{"formula": "Mg2CdZnS4", "sg": "Pmn21", "xc": "HSE06", "net magnetic moment [μB/atom]": 0.0}
{"formula": "lithium chloride", "sg": "P63mc", "xc": "DD-r²SCANH", "excess of the least direct gap over the band gap by DD-r2SCANH [eV]": 0.00}
{"formula": "NdTmTe3", "sg": "Pnma", "xc": "Boltzmann equation in r²SCAN+rVV10", "share of the lattice thermal conductivity that is tunnelling between modes at 300 K by the Boltzmann equation in r2SCAN [%]": 16.41, "ratio of the best direction's lattice thermal conductivity to the worst's at 300 K by the Boltzmann equation in r2SCAN": 1.34, "lattice thermal conductivity in its worst direction at 300 K by the Boltzmann equation in r2SCAN [W/(m K)]": 1.00, "mean width of the phonons, as a share of their frequency, at 300 K by the Boltzmann equation in r2SCAN [%]": 2.10, "mean lattice thermal conductivity in r2SCAN with dispersion forces at 300 K [W/(m K)]": 1.13}
{"formula": "beta-potassium silanide", "xc": "HSE06", "calculated band gap [eV]": 3.3}
{"formula": "AlSi3C3N", "sg": "Pm", "xc": "HSE06", "calculated least direct gap [eV]": 4.29}
{"formula": "niobium pentoxide", "sg": "C2", "xc": "r2SCAN", "net magnetic moment [μB/atom]": 0.0}
{"formula": "(01-1)-oriented TiTa2O6 surface", "sg": "P-1", "xc": "r2SCAN", "surface energy [J/m2]": 1.4}
{"formula": "copper(III) oxide", "sg": "R-3c", "xc": "Boltzmann equation in r²SCAN+U", "mean width of the phonons, as a share of their frequency, in r2SCAN+U at 300 K [%]": 0.8}
{"formula": "ZrMoMn", "sg": "Imma", "xc": "r2SCAN", "net magnetic moment [μB/atom]": 0.0}
{"formula": "TiMoB", "sg": "Cmcm", "xc": "r2SCAN", "calculated band gap [eV]": 0.0}
{"formula": "Bi2CoFeO6", "sg": "R3", "xc": "r2SCAN", "density [g/cm³]": 8.91, "energy above competing phases [meV/atom]": 46, "cohesive energy [eV/atom]": 4.45}
{"formula": "La4CoNi", "sg": "P21/m", "xc": "r²SCAN, Reuss's bound at 300 K", "Reuss bulk modulus at 300 K by r2SCAN [GPa]": 38.1}
{"formula": "LuCo3Be2", "sg": "P6/mmm", "xc": "PBEsol", "bulk modulus [GPa]": 157}
{"formula": "(121)-oriented YMoO3 surface", "sg": "Pnma", "xc": "r2SCAN", "ionization energy [eV]": 3.5}
{"formula": "Fe3CoAl4", "sg": "P4/mmm", "xc": "r2SCAN", "width of the hyperbolic range of photon energy [eV]": 0.00, "chroma C*": 5, "lightness L*": 77, "redness a*": 1, "yellowness b*": 5, "least plasma energy over polarisations [eV]": 2.74}
{"formula": "IrSb2", "sg": "P21/c", "xc": "r2SCAN", "bulk modulus [GPa]": 129}
{"formula": "Hf4ZnN2", "sg": "Cmcm", "xc": "r2SCAN", "density [g/cm³]": 12.92, "energy above competing phases [meV/atom]": 9, "cohesive energy [eV/atom]": 6.51, "states at Fermi level [per eV per atom]": 0.26}
{"formula": "Gd2W4O15", "sg": "P-1", "xc": "r²SCAN+U+rVV10", "formation energy [eV/atom]": -2.6}
{"formula": "(11-20)-oriented hcp hafnium surface", "xc": "r2SCAN", "surface energy [J/m2]": 2.0}
{"formula": "Cu6MnTaSe8", "sg": "F-43m", "xc": "r2SCAN", "shear modulus [GPa]": 22, "Young's modulus [GPa]": 55}
{"formula": "(210)-oriented mercuric chloride surface", "sg": "Pnma", "xc": "r²SCAN+rVV10", "surface energy [J/m2]": 0.2}
{"formula": "BaGa2O4", "sg": "P21/m", "xc": "Boltzmann equation in r²SCAN", "share of the lattice thermal conductivity that is tunnelling between modes at 300 K by the Boltzmann equation in r2SCAN [%]": 7.86, "ratio of the best direction's lattice thermal conductivity to the worst's at 300 K by the Boltzmann equation in r2SCAN": 2.24, "lattice thermal conductivity in r2SCAN at 300 K in the worst direction [W/(m K)]": 3.55, "mean width of the phonons, as a share of their frequency, at 300 K by the Boltzmann equation in r2SCAN [%]": 3.10, "mean lattice thermal conductivity at 300 K by the Boltzmann equation in r2SCAN [W/(m K)]": 5.82}
{"formula": "Y2ZrN3", "sg": "C2/m", "xc": "r2SCAN", "volume [Å³/atom]": 14}
{"formula": "Ag3Sb", "sg": "Pmmn", "xc": "r2SCAN", "formation energy [eV/atom]": 0.0, "measured": "formation enthalpy -0.5199 kJ/mol (powder)"}
{"formula": "Mg4TeSe2S", "sg": "Pmn21", "xc": "HSE06", "calculated least direct gap [eV]": 3.63}
{"formula": "LaRhGa4Ge2", "sg": "P4/mmm", "xc": "anisotropic Eliashberg theory in PBEsol", "superconducting temperature by anisotropic Eliashberg theory [K]": 1.4}
{"formula": "Cu3MgV4O14", "sg": "P1", "xc": "Boltzmann equation in r²SCAN+U", "remark": "without scattering by spins", "ratio of the lattice thermal conductivity in r2SCAN+U at 300 K in the best direction to that in the worst": 1.83, "lattice thermal conductivity in r2SCAN+U at 300 K in the worst direction [W/(m K)]": 1.02, "mean lattice thermal conductivity at 300 K by the Boltzmann equation in r2SCAN+U [W/(m K)]": 1.55}
{"formula": "Pr2Cu5Al5", "sg": "Pmmm", "xc": "r2SCAN", "density [g/cm³]": 6.00, "energy above competing phases [meV/atom]": 96, "states at Fermi level [per eV per atom]": 0.48}
{"formula": "palmierite-type strontium orthovanadate", "xc": "r²SCAN+rVV10", "net magnetic moment [μB/atom]": 0.0}
{"formula": "Sc4Bi2O", "sg": "I4/mmm", "xc": "r2SCAN", "volume [Å³/atom]": 21}
{"formula": "TiAl2", "sg": "I41/amd", "xc": "r2SCAN", "product of λ and the phonons' mean square energy in r2SCAN, with any correction for spin-orbit coupling [meV²]": 168, "logarithmic mean energy of the phonons that couple [meV]": 28.6}
{"formula": "SrZn2As2", "sg": "P-3m1", "xc": "HSE06", "calculated least direct gap [eV]": 1.14, "calculated band gap with spin-orbit coupling [eV]": 1.03}